Calculated properties

Crystal  Space group  Case  experiment  Theory  Remark  Result
W2MoGe2Si4  Cm, no. 8  -  -  AM05  doubtful: it includes the strain energy of another functional's geometry  E_f -0.38 eV per atom
W-Mo compound WMo2  P-3m1, no. 164  -0.5% (0001) biaxial strain  -  PET-MAD-S 1.6 (machine-learned potential)  without LO-TO splitting  ω_max(Γ) 200 cm^-1
Mo3C2Si  P63/mmc, no. 194  -  -  DFT (LDA)  -  theoretical bandgap 0.00 eV
PbAl2ZrO6  P4/mmm  -  -  DFT-PBEsol  -  me* 0.68 mₑ
Sc6InB2Sb  P4/mmm, no. 123  -  -  PET-OMAD-S (machine-learned potential)  -  Voigt–Reuss–Hill shear modulus 65.86 GPa; aggregate Young's modulus Y (VRH) 155.7 GPa; c11 188.2 GPa; c12 28.52 GPa; c13 27.80 GPa; c33 189.0 GPa
WC-type NbN  -  under 8 GPa  -  DFT-PBEsol  -  frequency of the lowest Γ-point optical mode (negative values denote imaginary frequencies) 546.4 cm^-1
PdCd2  I4/mcm  -  -  SevenNet-0 (machine-learned potential)  -  Voigt–Reuss–Hill shear modulus 10.05 GPa; aggregate Young's modulus Y (VRH) 28.62 GPa; c11 69.48 GPa; c12 66.98 GPa; c13 48.85 GPa; c33 95.44 GPa
InGaSSe  P3m1  +2.4% biaxial strain in the (0001) plane  -  MACE-MPA-0+D3(BJ) (machine-learned potential)  -  frequency of the lowest Γ-point optical mode (negative values denote imaginary frequencies) 20.53 cm^-1
β-InSe  P63/mmc  -  band gap = 1.34 eV (as the energy of the lowest free exciton, at 17 K, by optical absorption, on a single crystal)  HSE06@PBE  -  theoretical minimum direct band gap 0.990 eV
ordered Sn0.5Ge0.5Pb7  Amm2, no. 38  -  -  DFT-PBE  -  crystallographic density Dx 7.639 g/cm³; mean nearest-neighbor separation 2.949 Å; cell length a 9.857 Å; cell parameter along the b axis 9.848 Å; c 13.85 Å; average Pb-site bond length (4 nearest neighbors) 3.029 Å
Mo3Sb2 (molybdenum antimonide)  R-3m, no. 166  -  -  DFT-PBE  -  atomic volume 19.8 Å3/atom
ThTi2O6 (thorium titanium oxide)  C2/m, no. 12  +3% strain along the [001] axis, no transverse cell relaxation  -  DFT-PBEsol  -  direction-averaged hole mass mh (harmonic mean) 1.376 mₑ; energy difference ΔE with respect to the unstrained lattice 9.243 meV per atom; σ (uniaxial, tension positive) 7.445 GPa